Computed values

PBEsol predicts that hexagonal cobalt manganese oxide Co2Mn3O8 [P63mc] (remark: not the ground state) has an atomic volume of 9.4 A^3/atom. In the lab, Co2Mn3O8 (Pmn21) shows a volume of 10.16 Å³/atom (diffraction).
AM05 gives monoclinic ordered Sc2Te2.5Se0.5 [C2] a formation energy from the elements of -1.26 eV per atom.
GW (G0W0@r2SCAN) predicts that triclinic Cr3S5SeV [P1] (remark: not the ground state) has a computed E_g of 1.04 eV.
PBEsol predicts that monoclinic BrCl2Cs4H [P2/m] has a Debye temperature Θ_D from the average sound velocity of 128.8 K.
optB88-vdW predicts that monoclinic ordered WTe0.25Se1.75 [Cm] (remark: doubtful) has a m_e* of 0.51 m₀.
r2SCAN gives Sc2Se3 [Immm] (+1% uniaxial strain along [010], other dimensions held) (remark: without LO-TO splitting) an ω_max(Γ) of 281 1/cm.
PBEsol predicts that Zn5S3TeSe [P1] has a ⟨ε_∞⟩ of 7.041 and a long-wavelength refractive index n_∞ averaged over polarisation directions of 2.654.
BEEF-vdW predicts that hexagonal titanium monoselenide [P-6m2] (remark: without LO-TO splitting) has an ω_max(Γ) of 276 1/cm.